1. TiO2 [Pnma], +4.5% biaxial strain in the (010) plane, other dimensions held: SCAN (remark: doubtful: the cells may differ in a second way, such as a distortion that only some of them made, so their differences needn't come from the stated change) calculated band gap 3.05 eV [experimental value: unstrained TiO2 (anatase, I41/amd): band gap = 3.14 eV (powder, single-beam photoacoustic spectroscopy)]
2. WMo6C7 [P-6m2]: DFT (PBEsol) a-axis length 2.890 Å, lattice parameter c 19.66 Å, crystal density 9.849 g/cm^3, mean NN distance 2.180 Å, smallest first-neighbour distance of carbon 2.179 Å, maximum distance from C to its first-shell neighbors 2.186 Å
3. monoclinic S1 Se1 W1 [#8], +2% biaxial strain in the (001) plane: PBE+D3(BJ) cell volume per atom 19.3 Å^3/atom
4. C14 Laves phase TiFe2 [P63/mmc], -3% biaxial strain in the (0001) plane: AM05 density of states within about 0.4 eV of the Fermi energy 1.251 states/eV per atom, near-E_F spin polarization -2.55 %, highest spin magnetic moment among all atomic sites 0.807 μ_B [experimental value: TiFe2 (P63/mmc): ordered moment = 1.4 μB (for Fe, the largest, on the 6h site, at 4 K)]
5. β-MgPd3 [#221]: DFT (PBE) crystal density 9.133 g/cm^3, mean NN distance 2.806 Å, a-axis length 3.968 Å, ⟨d_NN⟩ (Mg site, 12-fold coordination) 2.806 Å
6. hexagonal Mg1 S1 [#186]: DFT (r2SCAN) calculated band gap 4.16 eV
7. orthorhombic Co1 Mo1 Ru1 W1 [#47]: PET-OMat-S (machine-learned potential) bulk modulus K 264 GPa
8. rock-salt LaP [Fm-3m]: DFT (PBE) (remark: without LO-TO splitting) highest optical phonon frequency at Γ 169 cm^-1